Computed values

formula	symmetry	system	experiment	method	remark	result
Cd4SSeTe2	R3m	neutral Cd interstitial, 32-atom cell	-	PBEsol	-	largest displacement of a host atom 0.211 Å
trigonal InGaSb$_2$ (indium gallium antimonide)	No. 156	(11-20) facet, 11.1 Å thick	-	PBE	-	conduction band minimum below the vacuum level 3.63 eV
monoclinic Ta$_5$Nb intermetallic	No. 10	(100) facet, 5.7 Å thick	-	PBE	-	electron work function 3.75 eV
monoclinic In$_3$AlO$_6$ (indium aluminum oxide)	No. 8	-	-	MACE-MPA-0 (machine-learned potential)	-	bulk elastic modulus 110 GPa
As$_2$Se$_3$ (arsenic selenide)	-	free-standing 2D crystal	-	r²SCAN	-	conduction band minimum below the vacuum level 4.21 eV
beta-potassium bismuth sulfide	-	-	volume = 27.18 Å³/atom (293 K, diffraction)	SevenNet-l3i5+D3(BJ) (machine-learned potential)	-	V/N 26.6 Å³/atom
Li3N-type sodium nitride	-	point defect $\mathrm{O_{N}}$, substitution level 1/8	-	SevenNet-l3i5 (machine-learned potential)	-	substitution energy E$_{sub}$ -4.03 eV
monoclinic YScIn$_2$N$_4$ (yttrium scandium indium nitride)	No. 8	(010) facet, 8.3 Å thick	-	PBE	doubtful: it includes the strain energy of another functional's geometry	surface energy 1.90 J/m^2
W2Se3S	Cm	sheet, 1 layer	-	optB86b-vdW	doubtful	conduction band minimum below the vacuum level 3.87 eV
cubic K$_4$SnTe$_4$ (potassium tin telluride)	No. 215	point defect $\mathrm{V_{Te}}^{0}$, 36-atom supercell, referenced to the pure elements	-	PET-OMat-S (machine-learned potential)	-	formation energy 0.68 eV
Bi$_3$SbSe$_2$Te$_4$	-	point defect $\mathrm{Te_{Bi}}^{0}$ (site 2 of 3) in a sheet, 20 atoms/cell	-	PBE	doubtful	electron work function 4.68 eV
rhombohedral Zr$_3$CN	No. 161	-	-	PBE	-	electronic DOS in a window of about ±0.4 eV centered on the Fermi energy 0.612 states/eV per atom